{"compound": "matlockite-type BaFBr", "space_group": "P4/nmm", "method": "PET-MAD-S 1.6 (machine-learned potential)", "volume [Å³ per atom]": 25.5, "measured": "volume = 25.20 Å³/atom (diffraction)"}
{"compound": "CuGa4AlTe8", "space_group": "P-42m", "system": "+1.5% uniaxial deformation along [001]", "method": "HSE06 hybrid DFT", "computed smallest direct gap [eV]": 1.092, "median energy of the optical transitions [eV]": 4.774}
{"compound": "Li3ClI2", "space_group": "Imm2", "method": "PBEsol+SOC", "computed smallest direct gap [eV]": 3.820}
{"compound": "AgInSe2", "space_group": "P1", "method": "DFT (PBEsol)", "energy relative to the R3m order [meV/atom]": -22.97}
{"compound": "COS", "space_group": "R3m", "system": "external pressure of 4 GPa", "method": "HSE06+D3", "computed band gap [eV]": 5.50}
{"compound": "In3SiN", "space_group": "Cmcm", "method": "DFT (PBEsol)", "density of states within about 0.2 eV of the Fermi level [states/eV per atom]": 0.394}
{"compound": "BaCa3Ni6Cu2", "space_group": "R3m", "method": "MACE-MPA-0 (machine-learned potential)", "volume [Å³ per atom]": 16.8}
{"compound": "Sn2Ge2SeTe3", "space_group": "Cm", "system": "shear strain of +3% between the [010] and [001] directions", "method": "DFT (PBEsol)", "energy relative to the unstrained cell [meV/atom]": 2.694, "shear stress [GPa]": 1.040}